At the DFT (PBEsol) level, hexagonal ScAuGa (space group P6₃mc, hexagonal) shows a B_0 of 106 GPa. At the PET-OMAD-S (machine-learned potential) level, trigonal SrAlSiH (space group P3m1, trigonal) shows a B_0 of 52 GPa. At the DFT (PBEsol) level, B3 beryllium sulphide shows a B_0 of 97 GPa. In experiments on BeS (F-43m), the bulk modulus is 105 GPa. According to DFT (PBEsol), tetragonal ordered Ge₀.₂₅Si₀.₇₅ (space group P4̄m2, tetragonal) (+2.4% biaxial strain in the (110) plane) has a B_0 of 77 GPa. At the DFT (PBEsol) level, Rb4ICl3 (space group Pm-3m) shows a B_0 of 14 GPa. At the PET-OMAD-S (machine-learned potential) level, cubic ordered CuBr₀.₂₅Cl₀.₇₅ (space group P4̄3m, cubic) shows a B_0 of 61 GPa. According to PET-OMat-S (machine-learned potential), rhombohedral sodium azide (space group R3̄m, rhombohedral) has a B_0 of 24 GPa. In experiments on NaN3 (C2/m), the bulk modulus is 17.56 GPa (equation of state). According to DFT (PBEsol), trigonal AlYO₃ (space group P3m1, trigonal) has a B_0 of 102 GPa. In experiments on AlYO3 (Pnma), the bulk modulus is 192 GPa. At the DFT (PBE) level, tetragonal ordered Rb₀.₅K₀.₅H (space group P4/mmm, tetragonal) shows a B_0 of 12 GPa. According to DFT (PBEsol), orthorhombic ordered Si₀.₅Sn₀.₅ (space group Imm2, orthorhombic) has a B_0 of 57 GPa. At the DFT (PBEsol) level, platinum shows a B_0 of 291 GPa. In the lab, it shows a bulk modulus of 276.4 GPa (300 K, isothermal, reduced from shock-wave data). At the PET-OMAD-S (machine-learned potential) level, rhombohedral KYSe₂ (space group R3̄m, rhombohedral) shows a B_0 of 39 GPa. According to DFT (PBE), cubic InB₃N₄ (space group P4̄3m, cubic) has a B_0 of 262 GPa. According to PET-OMAD-S (machine-learned potential), trigonal MgCdBeS₃ (space group P3m1, trigonal) has a B_0 of 64 GPa. At the MACE-MPA-0 (machine-learned potential) level, cubic Mg₃PbS₄ (space group Pm3̄m, cubic) shows a B_0 of 58 GPa. According to MACE-MPA-0 (machine-learned potential), trigonal HfWCN (space group P3m1, trigonal) has a B_0 of 213 GPa.